Computed values

Calculations on rhombohedral Mg₂AsI (space group R3m, #160) with r²SCAN (remark: doubtful) yield a hole effective mass mh* harmonically averaged over directions of 0.403 m0.
With GGA-PBEsol, we obtain for rhombohedral Hg₄P (space group R3̄m, #166) a V/N of 21.5 Å^3/atom.
Calculations on TaNbC2 (space group P-6) (+1.5% uniaxial strain along [0001]) with GGA-PBE yield a V/N of 12.2 Å^3/atom.
With PBE+D3(BJ), we obtain for InTe (space group P63/mmc) (+0.75% uniaxial strain along [11-20]) a min. optical phonon freq. at Γ (imag. as negative) of 16.81 1/cm.
Calculations on In2GaAsSb2 (space group Imm2) with PET-OMat-S (machine-learned potential) (remark: without LO-TO splitting) yield a highest Γ-point phonon frequency of 206 1/cm.
With PET-OMAD-S (machine-learned potential), we obtain for orthorhombic AlGaP₂ (space group Ima2, #46) a relative energy vs. P4̄m2 ordering of -0.572 meV per atom.
Calculations on orthorhombic Al₂Ga₂SbAs₃ (space group Amm2, #38) (uniaxially strained by -0.75% along [010]) with GFN1-xTB (tight binding) yield a V/N of 23.8 Å^3/atom.
With rVV10, we obtain for CdSnTe2 (space group P4mm) a V/N of 34.1 Å^3/atom.
With r²SCAN, we obtain for monoclinic B₂NP (space group Cm, #8) (remark: doubtful: it includes the strain energy of another functional's geometry) a heat of formation of -0.35 eV per atom.
With revPBE+D3(BJ), we obtain for tetragonal SnMgO₂ (space group P4mm, #99) a calculated lowest direct bandgap of 2.023 eV.
Calculations on orthorhombic VHf (space group Cmmm, #65) (lattice parameters set to TaV values) with GGA-PBE yield a density of electronic states g(E) within roughly 0.2 eV on either side of the Fermi level of 1.800 states/eV per atom, a Fermi velocity averaged over the Fermi surface of 3.401 10⁵ m/s, a spin polarization ratio near the Fermi energy of -1.87 % and a highest spin moment of any atom of 0.367 μ_B.
With PET-MAD-S 1.6 (machine-learned potential), we obtain for rhombohedral ZnPbSeTe (space group R3m, #160) a min. optical phonon freq. at Γ (imag. as negative) of 24.25 1/cm.
With GGA-PBE, we obtain for trigonal In₂NAs (space group P3m1, #156) (+1.5% (0001) biaxial strain) a perpendicular strain ε⊥ along the (0001) normal of -1.056 %.
In experiments on Sc0.5Nb0.5Fe2 (alloy, P63/mmc), the saturation moment per atom is 0.1433 μB (4 K, magnetometry). Calculations on hexagonal Fe₄NbSc (space group P6̄m2, #187) with revPBE yield a magnetization M of 0.99 μB per atom.
In the lab, MoWS2Se2 (alloy, P63/mmc) shows an optical gap of 1.74 eV (nanostructure, UV-Vis absorbance). Calculations on trigonal MoWS₂Se₂ (space group P3m1, #156) (uniaxially strained by +2% along [112̄0]) with vdW-DF-cx (remark: doubtful: the gap is so narrow that the bands may be crossed or inverted) yield a calculated VBM–CBM gap of 0.05 eV.
Calculations on trigonal ZnMgO₂ (space group P3m1, #156) (-2.25% (0001) biaxial strain) with PBEsol+D3(BJ) yield a V/N of 11.4 Å^3/atom.
Calculations on LiBiO2 (space group P4mm) (+3% biaxial strain in the (100) plane) with PBE+D3(BJ) (remark: doubtful: the cell's symmetry or starting geometry may have kept it from a lower structure) yield a total energy per atom referenced to zero strain of 0.312 meV per atom and an average in-plane normal stress (+ tensile, − compressive) of 0.271 GPa.
With r²SCAN, we obtain for monoclinic AlInB₂N₄ (space group Pm, #6) a me* of 0.37 m0.
Calculations on Nb4AsP3 (space group P1) with PET-MAD-S 1.6 (machine-learned potential) yield a heat of formation of -1.02 eV per atom.
With GGA-PBEsol, we obtain for orthorhombic Ti₂SnBaO₇ (space group Imma, #74) a heat of formation of -2.64 eV per atom.
With MACE-MPA-0 (machine-learned potential), we obtain for tetragonal ZrHfO₄ (space group P4̄m2, #115) a relative energy vs. Pmmn ordering of -0.250 meV per atom.
Calculations on tetragonal Hf₄PbSrBa₂O₁₂ (space group I4/mmm, #139) (uniaxially strained by -2.4% along [100]) with r²SCAN (remark: doubtful) yield a total energy per atom referenced to zero strain of 6.827 meV per atom.
Calculations on a two-dimensional crystal of GeBiSbS₄ (+1% equibiaxial in-plane strain) with GGA-PBE (remark: doubtful) yield an electron affinity (EA) of 5.12 eV.
With GGA-PBEsol, we obtain for orthorhombic TiPO₄ (space group Cmcm, #63) (-1% (010) biaxial strain) (remark: doubtful) a density of electronic states g(E) within roughly 0.4 eV on either side of the Fermi level of 0.261 states/eV per atom.